Simulation summary

Task: estimate the HSE06@PBE result for LiNbO₃ [R3̄c] (at a pressure of 12 GPa).
Answer: theoretical smallest direct gap 4.753 eV
Measurements on LiNbO3 (R3c) at ambient pressure find a smallest direct gap of 3.9 eV (single crystal, 298 K, direct transition).

Q: What does r2SCAN meta-GGA give for AuTlTe₂ [I4̄m2] (ε_biax = -0.75% in the (001) plane)?
A: The lowest optical phonon at the zone centre (negative if imaginary) is 33.22 cm⁻¹.

Q: What does HSE06 hybrid DFT give for PbSb₂S₂Te₂ [R3̄m]?
A: The theoretical band gap is 0.5 eV.

Q: What does DFT (PBE) give for AlN [F-43m] (-2% biaxial strain in the (111) plane)?
A: The lattice constant a is 4.358 Å, the density is 3.290 g/cm³, the mean distance to the nearest neighbour is 1.883 Å, the shortest distance from N to its first shell of neighbours is 1.883 Å, the longest distance from N to its first shell of neighbours is 1.902 Å and the strain normal to the (111) plane is 0.709 %.
In the lab, unstrained AlN (hexagonal, P63mc) shows a density of 3.26 g/cm³ (theoretical). In the lab, unstrained AlN (zincblende, F-43m) shows a = 4.373 Å.

Q: What does PBE+D3(BJ) give for wurtzite ZnTe [P6₃mc]?
A: The elastic constant C33 is 94.89 GPa, the elastic constant C44 is 18.38 GPa, the Poisson's ratio (Hill average) is 0.305, the longitudinal speed of sound in a polycrystal is 3.764 km/s, the transverse speed of sound in a polycrystal is 1.993 km/s and the elastic Debye temperature is 217.1 K.
In the lab, ZnTe (F-43m) shows a Poisson's ratio of 0.3 (isotropic average of measured elastic constants), a longitudinal speed of sound of 3.8 km/s (298 K) and a Debye temperature of 223 K.

Task: estimate the HSE06 hybrid DFT result for TiSn3S4Se4 [Cm] (+3% uniaxial strain along [100]).
Answer: theoretical band gap 0.8 eV

Q: What does WC give for BaSrTi2O6 [P4mm] (remark: doubtful)?
A: The hole mass (harmonic mean over directions) is 1.143 m_e.

Task: estimate the TPSS result for a 2D sheet of BiAsS₃ (cell parameters taken from BiSbS₃).
Answer: ionization energy 6.0 eV

Task: estimate the DFT-LDA result for alpha-Si₃N₄ [P31c].
Answer: hole mass (harmonic mean over directions) 1.411 m_e

Q: What does DFT-LDA give for Pb₈SSe₅Te₂ [Pm] (remark: doubtful: the gap is so narrow that the bands may be inverted)?
A: The electron effective mass is 0.17 electron masses.

Q: What does r2SCAN meta-GGA give for Al3PAs2 [P3m1]?
A: The volume is 22 Å³ per atom.

Q: What does DFT (PBE) give for SnSi₅Ge₆ [C2] (remark: doubtful)?
A: The electron effective mass is 0.14 electron masses.

Q: What does r2SCAN meta-GGA give for Ga6P3As2Sb [Cm] (remark: doubtful: it includes the strain energy of another functional's geometry)?
A: The formation energy is -0.4 eV per atom.

Task: estimate the EAM (force field) result for MoFe [Cmme] (+2% uniaxial strain along [100]).
Answer: energy relative to the unstrained cell 3.867 meV/atom and uniaxial stress, positive in tension 4.457 GPa

Q: What does DFT (PBEsol) give for Li₂BiGaO₄ [P3̄m1]?
A: The electron effective mass is 0.30 electron masses.

Q: What does HSE06@PBE give for a 2D sheet of SnMgO₂ (ε_biax = -2% in plane)?
A: The electron affinity is 2.9 eV.

Q: What does DFT-LDA give for Co₂Pd [P3̄m1]?
A: The theoretical band gap is 0.0 eV.

Q: What does WC give for a 2D sheet of Hf₃S₄Se₂ (ε_biax = +0.75% in plane)?
A: The hole mass (harmonic mean over directions) is 0.213 m_e.

Task: estimate the SevenNet-0 (machine-learned potential) result for HfZrTiN₃ [P3m1] (ε_biax = +0.75% in the (0001) plane).
Answer: volume 11 Å³ per atom

Task: estimate the DFT (PBEsol) result for Sr₂AlVO₆ [P4/mmm].
Answer: density 5.298 g/cm³, mean distance to the nearest neighbour 2.018 Å, lattice constant a 3.792 Å, lattice constant c 7.610 Å and mean distance from the Al site to its 6 nearest neighbours 1.922 Å

Task: estimate the r2SCAN+D3(BJ) result for In₂Ga₆Se₅S₃ [P3m1].
Answer: volume 24 Å³ per atom

Task: estimate the DFT (PBEsol) result for MoCrGe2S2 [P2/m] (+1.5% biaxial strain in the (001) plane).
Answer: longest distance from S to its first shell of neighbours 2.326 Å and strain normal to the (001) plane -1.689 %

Q: What does PET-OMat-S (machine-learned potential) give for β-Li₃Sb (remark: without LO-TO splitting)?
A: The highest zone-center phonon is 333 cm⁻¹.

Q: What does PET-OMat-S (machine-learned potential) give for TlCl [Fm-3m]?
A: The bulk modulus is 19 GPa.
Experimentally, TlCl (Pm-3m) has a bulk modulus of 24 GPa (adiabatic).

Task: estimate the LDA (VWN) result for WPtSe₂Te₂ [P2/m] (remark: doubtful: the average over energy may be far from the value at the Fermi level itself, and can even change the other way).
Answer: density of states within about 0.2 eV of the Fermi level 0.606 states/eV per atom

Q: What does WC give for CoPb [Pm3̄m]?
A: The theoretical band gap is 0.0 eV.

Task: estimate the DFT (PBE) result for Nb₄C₃Si MAX phase.
Answer: density of states within about 0.4 eV of the Fermi level 0.407 states/eV per atom

Task: estimate the DFT (PBE) result for ordered RuGe₀.₇₅Si₀.₂₅ [R3] (ε_biax = -1.5% in the (0001) plane) (remark: doubtful: the gap is so narrow that the bands may be crossed or inverted).
Answer: theoretical smallest direct gap 0.235 eV

Q: What does DFT (PBE) give for GaAlO₃ [Cm] (ε_biax = -3% in the (010) plane)?
A: The lattice constant a is 11.82 Å, the lattice constant b is 3.065 Å, the lattice constant c is 5.619 Å, the density is 4.863 g/cm³, the mean distance to the nearest neighbour is 1.817 Å and the shortest distance from O to its first shell of neighbours is 1.763 Å.

Q: What does revPBE give for TiGeSi [F222]?
A: The density of states within about 0.2 eV of the Fermi level is 0.382 states/eV per atom.

Q: What does DFT (PBE) give for Li₂O [Pn3̄m]?
A: The formation energy is -1.6 eV per atom.
Experimentally, Li2O (Fm-3m) has a formation enthalpy of -599 kJ/mol (298 K).

Q: What does PET-OMAD-S (machine-learned potential) give for Mg₂CdWTe₆ [Pmmn] (remark: without LO-TO splitting)?
A: The highest zone-center phonon is 279 cm⁻¹.